- lonsdaleite-type Sn: GFN1-xTB (tight binding) V/N 34.5 Å³ per atom; vs measured: Sn (I41/amd): volume = 27.05 Å³/atom (diffraction)
- α-NaOH (Cmcm, No. 63), (001) biaxial strain, ε∥ = +4.5%, ε⊥ = 0: PBEsol+D3(BJ) calculated band gap 2.67 eV
- Al2AsSb (P3m1, No. 156): GGA-PBE calculated lowest direct band-gap energy E_dir 0.443 eV
- Co2SiGe (P4/mmm, No. 123), ε_[110] = +2%, uniaxial: LDA (VWN) magnetization M 0.23 Bohr magnetons per atom
- AlYLu2O6 (R32, No. 155): SevenNet-l3i5+D3(BJ) (machine-learned potential) heat of formation -3.31 eV/atom
- Cu2WS4, isolated sheet: WC calculated lowest direct band-gap energy E_dir 2.000 eV
- Ga3AlAs4 (Amm2, No. 38), at 8 GPa: r²SCAN electron effective mass 0.29 m0
- Ti3VNi2Al6 (P2/m, No. 10): PET-OMat-S (machine-learned potential) compression modulus 128 GPa
- FeTaO4 (F222, No. 22): PET-OMat-S (machine-learned potential) θD from elastic constants 393.4 K
- Mg2AlTaO6 (Fm-3m, No. 225): GGA-PBEsol electron effective mass 0.31 m0
- TiNbV2N4 (P3m1, No. 156), (0001) biaxial strain, ε∥ = -4.5%, ε⊥ = 0: WC density of electronic states g(E) within roughly 0.2 eV on either side of the Fermi level 0.442 states/eV per atom
- LaMnAl2 (P4/mmm, No. 123): GGA-PBEsol magnetization M 0.33 Bohr magnetons per atom
- CaLiAs (P-62m, No. 189): MS2 hole effective mass mh* harmonically averaged over directions 0.315 m0
- LiGaSiO4 (I2_12_12_1, No. 24), at 3 GPa: r²SCAN V/N 10.3 Å³ per atom; vs measured: LiGaSiO4 (R3) at ambient pressure: volume = 11.64 Å³/atom (diffraction)
- CoPt2Ni (R-3m): PET-OMat-S (machine-learned potential) compression modulus 203 GPa
- alpha-GaPO4 (P3_121, No. 152), ε_biax = +1.2% in the (0001) plane: LDA cell length a 4.889 Å, c-axis lattice parameter 10.90 Å, crystallographic density Dx 3.635 g/cm³, average nearest-neighbor distance 1.580 Å, minimum distance from Ga to its nearest neighbors 1.806 Å, maximum first-shell bond length around gallium 1.818 Å; vs measured: unstrained GaPO4 (P3121): a = 4.9, c = 11.05 Å (single crystal), density = 3570 kg/m³
- Hf2VN3 (P2/m), -2.4% biaxial strain in the (001) plane: GGA-PBEsol magnetization M 0.18 Bohr magnetons per atom
- AlTaO4 (P2_1, No. 4): GGA-PBEsol calculated lowest direct band-gap energy E_dir 3.057 eV
- CSn2SiO8 (P3m1, No. 156): PW91 hole effective mass mh* harmonically averaged over directions 2.700 m0
- MgGeO2 (C2/m, No. 12), at 10 GPa: rev-vdW-DF2 cell length a 4.217 Å, cell parameter along the b axis 4.145 Å, c-axis lattice parameter 9.989 Å, crystallographic density Dx 4.913 g/cm³, average nearest-neighbor distance 2.015 Å, minimum distance from Mg to its nearest neighbors 2.071 Å
- ZrGeO4 (Cmmm, No. 65): GGA-PBE electron effective mass 0.38 m0
- FeNi2 (I4/mmm, No. 139): GGA-PBE crystallographic density Dx 8.594 g/cm³, average nearest-neighbor distance 2.504 Å, cell length a 2.513 Å, c-axis lattice parameter 10.60 Å, shortest Ni nearest-neighbor distance 2.504 Å; vs measured: FeNi2 (awaruite, Pm-3m): density = 8.1 g/cm³ (natural mineral, specific gravity, minor Co, S and SiO2)
- MnCo (P-6m2, No. 187), uniaxial [0001] strain of +3%, laterally clamped: LDA density of electronic states g(E) within roughly 0.2 eV on either side of the Fermi level 1.320 states/eV per atom, mean Fermi speed 3.222 10⁵ m/s, ΔE vs. the undeformed cell 16.57 meV atom⁻¹, uniaxial stress (+ tensile, − compressive) 17.40 GPa
- PtTe2, isolated sheet: HSE EA 3.93 eV
- Zr2NC (R-3m, No. 166): SevenNet-0 (machine-learned potential) V/N 12.7 Å³ per atom
- Pb2WO5 (C2/m): GGA-PBEsol heat of formation -1.74 eV/atom
- BiVC2 (P6_3mc, No. 186): revPBE (remark: doubtful: the gap is so narrow that the bands may be crossed or inverted) calculated band gap 0.04 eV
- RbO3Cl (R3m, No. 160): HSE06@PBE calculated lowest direct band-gap energy E_dir 7.051 eV
- W2S3Se (Pmm2): HSE calculated band gap 1.41 eV
- In2BN3 (P3m1, No. 156): WC (remark: doubtful: the gap is so narrow that the bands may be inverted) hole effective mass mh* harmonically averaged over directions 0.173 m0
- HfAsI (P3m1, No. 156), ε_biax = -1% in the (0001) plane: PBE+D3(BJ) V/N 26.8 Å³ per atom
- Ge2SiC (P-4m2), +2% biaxial strain in the (001) plane: revPBE+D3(BJ) density of electronic states g(E) within roughly 0.2 eV on either side of the Fermi level 0.041 states/eV per atom, ΔE vs. the undeformed cell 7.851 meV atom⁻¹, mean in-plane stress σ∥ (positive = tensile) 3.758 GPa